r2SCAN gives a substitutional nitrogen impurity at the germanium site (N_Ge) in GeSi₇ [Pm, #6] (1 in every 4 substituted) a calculated largest energy gap near the Fermi level of 0.269 eV and a calculated HOMO-LUMO gap of 0.000 eV.

RPBE gives a neutral hafnium monovacancy (V_Hf) in HfGeO₄ [Cmmm, #65] (biaxially strained by -0.8% in the (010) plane (ordered-cell indices), supercell of 24 atoms) (remark: doubtful: the moment doesn't fit the electron count, so bands are partly filled on this k-mesh) a calculated largest energy gap near the Fermi level of 1.929 eV and a calculated HOMO-LUMO gap of 0.000 eV.

PBE+D3 gives a neutral selenium monovacancy (V_Se) (site 2 of 3) in In₂Ga₂Se₃Te [P3m1, #156] (32-atom supercell) a calculated largest energy gap near the Fermi level of 0.244 eV and a calculated HOMO-LUMO gap of 0.244 eV.

HSE06 predicts that SnSi₂ [C2/m, #12] (remark: doubtful: the k-points may have missed a band edge, or a crossing of bands) has a calculated largest energy gap near the Fermi level of 0.829 eV and a calculated HOMO-LUMO gap of 0.829 eV.

LAK gives a neutral N vacancy in willemite-II Si3N4 [I-43d] (28-atom cell) a calculated largest energy gap near the Fermi level of 2.166 eV and a calculated HOMO-LUMO gap of 0.000 eV. In experiments on undoped Si3N4 (amorphous), the band gap is 5.0 eV (stoichiometric).

LDA predicts that a substitutional gallium impurity at the germanium site (Ga_Ge) (site 2 of 2) in SiGe₅N₈ [I4̄, #82] (20% Ga-doped) (remark: doubtful: the moment doesn't fit the electron count, so bands are partly filled on this k-mesh) has a calculated largest energy gap near the Fermi level of 1.770 eV and a calculated HOMO-LUMO gap of 0.000 eV.

PBEsol predicts that a neutral Ca vacancy in cubic CaTiO3 [Pm-3m] (40-atom cell) has a calculated largest energy gap near the Fermi level of 2.068 eV and a calculated HOMO-LUMO gap of 0.000 eV. Experimentally, undoped CaTiO3 (Pnma) has a band gap of 3.62 eV.

LDA predicts that La₃YO₆ [Cm, #8] has a calculated largest energy gap near the Fermi level of 3.789 eV and a calculated HOMO-LUMO gap of 3.789 eV.

HSE06@PBE predicts that a neutral potassium antisite on the silver site (K_Ag) in KLiAgI₃ [Pmm2, #25] (24-atom supercell) has a calculated largest energy gap near the Fermi level of 3.798 eV and a calculated HOMO-LUMO gap of 3.798 eV.

HSE06 gives BNbO4 [I41/amd] a calculated largest energy gap near the Fermi level of 4.414 eV and a calculated HOMO-LUMO gap of 4.414 eV.

PBE+D3 predicts that a neutral aluminum antisite on the gallium site (Al_Ga) in monoclinic GaAlO₃ (30-atom supercell) has a calculated largest energy gap near the Fermi level of 3.487 eV and a calculated HOMO-LUMO gap of 3.487 eV. In experiments on GaAlO3 (alloy, R-3c), the band gap is 6.45 eV (film, XPS energy-loss onset).

r2SCAN gives a neutral copper monovacancy (V_Cu) in CuFeMn₂O₆ [R3, #146] (40-atom supercell) a calculated largest energy gap near the Fermi level of 0.298 eV and a calculated HOMO-LUMO gap of 0.000 eV.

PBEsol predicts that the neutral oxygen self-interstitial (Oᵢ) in smithsonite (ZnCO₃) [R3̄c, #167] (40-atom supercell) has a calculated largest energy gap near the Fermi level of 3.448 eV and a calculated HOMO-LUMO gap of 3.448 eV.

WC predicts that a neutral nitrogen monovacancy (V_N) in cubic InN (32-atom supercell) has a calculated largest energy gap near the Fermi level of 0.926 eV and a calculated HOMO-LUMO gap of 0.000 eV. In the lab, undoped InN (zincblende, F-43m) shows a band gap of 0.61 eV (direct).

B3LYP predicts that a substitutional nitrogen impurity at the oxygen site (N_O) (site 2 of 2) in LaCrO₃ [Pnma, #62] (8.33% N-doped) (remark: not the ground state; doubtful: the step to a band edge, which was taken from another method's bands, may not hold here) has a calculated largest energy gap near the Fermi level of 0.815 eV and a calculated HOMO-LUMO gap of 0.000 eV. Experiment gives undoped LaCrO3 (Pnma) a band gap of 3.21 eV (powder).

AM05 predicts that a neutral zinc monovacancy (V_Zn) in ilmenite-type ZnGeO₃ (40-atom supercell) has a calculated largest energy gap near the Fermi level of 2.588 eV and a calculated HOMO-LUMO gap of 0.000 eV.